Computed values

Formula  Symmetry  Functional  Result  observed
MgCd2S3  Cmc2_1  a hybrid's calculation of manganese's light (HSE06 ΔSCF on r²SCAN+U's structure, scaled to measurement)  Mn²⁺ photoluminescence (PL) energy 2.197 eV  -
rocksalt AlN  -  DFT (r2SCAN)  computed VBM–CBM gap 5.52 eV  AlN (wurtzite, P63mc): band gap = 6.2 eV (298 K)